Calculated properties

Within HSE06 hybrid DFT, Ca3SiO (Imma) is found to have a lattice constant a of 6.645 Å, a lattice constant b of 9.400 Å, a lattice constant c of 6.667 Å, a density of 2.621 g/cm³, a mean distance to the nearest neighbour of 2.508 Å and a mean distance from O to its 6 nearest neighbours of 2.360 Å. As measured, it has a = 6.668, b = 9.43, c = 6.668 Å (single crystal, 295 K, single-crystal XRD, on the paper's own axes).
Within HSE06 hybrid DFT, ordered Sc0.5In0.5N (P3m1) (uniaxially strained by -1.5% along [1-100]) is found to have a calculated band gap of 2.39 eV.
3C-SiC (biaxial ε_∥ = +1.5%, (111) plane) was studied in DFT (PBEsol), where its lowest optical phonon at the zone centre (negative if imaginary) equals 755.7 cm⁻¹.
NbCo2Si2 (Fmmm) was studied in HSE06 hybrid DFT, where its volume equals 12.4 Å³ per atom.
RbK2TeF (P4/mmm) was studied in r2SCAN meta-GGA, where its hole mass (harmonic mean over directions) equals 0.716 m_e.
Within PBE0, GaY2Lu2N5 (R-3m) is found to have a lowest optical phonon at the zone centre (negative if imaginary) of 50.14 cm⁻¹.
Within PET-MAD-S 1.6 (machine-learned potential), PdCd2Au (Fmmm) is found to have a volume of 17.7 Å³ per atom.
ordered Sc0.75In0.25N (I4/mmm) (at 3 gigapascals) was studied in r2SCAN meta-GGA, where its volume equals 11.6 Å³ per atom.
Within DFT (PBEsol), ordered Ga0.25Al0.25In0.5N (Pc) is found to have a formation energy of -0.50 eV per atom.
ScCo3B2 (P6/mmm) was studied in DFT-LDA, where its volume equals 9.7 Å³ per atom. Experiment gives it a volume of 10.23 Å³/atom (diffraction).
Hg2PbZnSeTe3 (Pmm2) (same cell size and shape as ZnCdHg2SeTe3) was studied in SCAN (remark: doubtful: the gap is so narrow that the bands may be crossed or inverted), where its calculated band gap equals 0.02 eV.
AgPt2Sc (P4/mmm) (same cell size and shape as ScPt2Zn) was studied in HSE06 hybrid DFT, where its calculated band gap equals 0.00 eV.
ordered SnS0.125Se0.375Te0.5 (R-3m) (same cell size and shape as Pb8SSe3Te4) was studied in HSE06 hybrid DFT, where its calculated smallest direct gap equals 0.203 eV.
Within MACE-MPA-0 (machine-learned potential), SnNa2TeO6 (R3) (uniaxially strained by -2% along [0001]) is found to have a volume of 13.4 Å³ per atom. Experiment gives unstrained SnNa2TeO6 (P21/c) a volume of 11.35 Å³/atom (diffraction).
Within DFT (PBEsol), Pd2VLi (P4/mmm) is found to have an elastic constant C13 of 71.71 GPa, an elastic constant C33 of 86.57 GPa, an elastic constant C44 of 71.34 GPa, a Drude plasma energy (mean over directions) of 5.384 eV, a Drude plasma energy (in the basal plane) of 5.421 eV and a Drude plasma energy (along c) of 5.310 eV.
Within DFT (PBEsol), SnGeSe4 (Cmmm) (remark: without LO-TO splitting) is found to have a highest zone-center phonon of 213 cm⁻¹.
HgO (P3221) was studied in rev-vdW-DF2 (remark: doubtful: two programs disagree under rev-vdW-DF2), where its volume equals 16.6 Å³ per atom. In experiments on HgO (Imm2), the volume is 16.13 Å³/atom (diffraction).
Ru2YP2 (I4/mmm) was studied in DFT (PBEsol), where its volume equals 15.2 Å³ per atom.
Within r²SCAN+rVV10, SnFeF6 (R-3) is found to have a volume of 13.0 Å³ per atom. As measured, it has a volume of 14.09 Å³/atom (diffraction).
Within HSE06 hybrid DFT, AlFe (Imma) (remark: doubtful: it relaxed to a cell whose proportions differ from the given one's by over 8%) is found to have a lowest optical phonon at the zone centre (negative if imaginary) of 165.9 cm⁻¹.
Within r2SCAN meta-GGA, Zr2BTe (R-3m) is found to have a lowest optical phonon at the zone centre (negative if imaginary) of 125.7 cm⁻¹, a resistivity from phonons at 300 K (in the basal plane) of 22.39 μΩ cm, a resistivity from phonons at 300 K (along c) of 210.7 μΩ cm, an electron-phonon coupling constant λ of 0.424 and an electrons' mean free path at 300 K of 6.048 nm.
Within HSE06 hybrid DFT, delafossite CuInO2 (R-3m) (+1.2% shear strain between [0001] and [1-100]) is found to have a calculated band gap of 1.70 eV.
Within r²SCAN-L, ordered Ba0.5Sr0.5Mo0.5W0.5O4 (I-4m2) is found to have a volume of 18.0 Å³ per atom.
YbNi2Si2 (I4/mmm) (+0.75% biaxial strain in the (100) plane) was studied in r2SCAN meta-GGA, where its volume equals 14.8 Å³ per atom.
Within r²SCAN+D3(BJ), BiSb3S4Te2 (Cm) (uniaxially strained by -1% along [010]) is found to have a lattice constant a of 19.35 Å, a lattice constant b of 4.010 Å, a lattice constant c of 7.116 Å, a density of 5.799 g/cm³, a mean distance to the nearest neighbour of 2.752 Å and a shortest distance from Bi to its first shell of neighbours of 2.799 Å.
Within HSE06 hybrid DFT, AgPd2Hf (P4/mmm) is found to have a density of states within about 0.2 eV of the Fermi level of 0.540 states/eV per atom, a mean Fermi velocity of 5.171 10⁵ m/s, an elastic constant C11 of 217.5 GPa, an elastic constant C12 of 84.42 GPa, an elastic constant C13 of 142.7 GPa and an elastic constant C33 of 194.0 GPa.
Within PBEsol+SOC, ordered Sn0.5Ge0.25Si0.25 (C2) (remark: doubtful: it includes the strain energy of another functional's geometry) is found to have a formation energy of 0.07 eV per atom.
Mo3Nb2N5 (P-6m2) (same cell size and shape as W2Mo3N5) was studied in r2SCAN meta-GGA, where its phonon-limited resistivity at 300 K equals 68.3 μΩ cm.
Si3GeSn2 (I-4m2) (+3% biaxial strain in the (001) plane) was studied in DFT (PBEsol), where its lowest optical phonon at the zone centre (negative if imaginary) equals 63.78 cm⁻¹, its mean lattice thermal conductivity at 300 K equals 39.67 W/(m K), its lattice thermal conductivity across the c axis at 300 K equals 44.95 W/(m K) and its mean lattice thermal conductivity at 300 K with a single isotope of each element equals 48.92 W/(m K).
Within rVV10, MoNbSSe3 (P3m1) (remark: without LO-TO splitting) is found to have a highest zone-center phonon of 361 cm⁻¹.
Within evGW@r²SCAN, HfGe4SiN8 (R3m) is found to have a calculated band gap of 2.65 eV.
Y3In2Sc2N7 (R3m) was studied in PET-OMat-S (machine-learned potential), where its elastic constant C44 equals 80.35 GPa, its Poisson's ratio (Hill average) equals 0.259, its longitudinal speed of sound in a polycrystal equals 6.887 km/s, its transverse speed of sound in a polycrystal equals 3.928 km/s and its elastic Debye temperature equals 548.5 K.